First-principles data

GeSb2S2Te2 [R3m], +3% biaxial strain in the (0001) plane by rVV10 → volume 29.0 A^3/atom
SnPbZrRuO6 [Imm2] by r2SCAN meta-GGA (remark: doubtful: it includes the strain energy of another functional's geometry) → formation enthalpy -1.92 eV atom⁻¹
MgAu3 [Cmmm] by DFT (PBE) (remark: doubtful) → density of electronic states g(E) within roughly 0.2 eV on either side of the Fermi level 0.346 states/eV per atom, Fermi-surface average of vF 9.420 10⁵ m/s
NbMoN2 [P-3m1] by MACE-MPA-0 (machine-learned potential) → lowest zone-center optical phonon frequency (negative if imaginary) -86.83 cm⁻¹
ordered AlSe0.75S0.25 [P3m1], +1.6% biaxial strain in the (0001) plane by r2SCAN+rVV10 → calculated minimum direct energy gap 2.391 eV
manganese metatitanate-II, at 8 GPa by BLYP → largest on-site spin moment 4.201 Bohr magnetons [experiment: MnTiO3 (R3c) at ambient pressure: ordered moment = 3.9 μB (for Mn, 2 K, neutron diffraction)]
KTlI2 [P-3m1] by HSE06 hybrid DFT → calculated minimum direct energy gap 3.508 eV
copper(II) metasilicate [Pmn2_1] by HSE06 hybrid DFT → calculated band-gap energy 0.00 eV [experiment: CuSiO3 (dehydrated dioptase, R-3): band gap = 3.52 eV (powder, 300 K, UV-VIS reflectance)]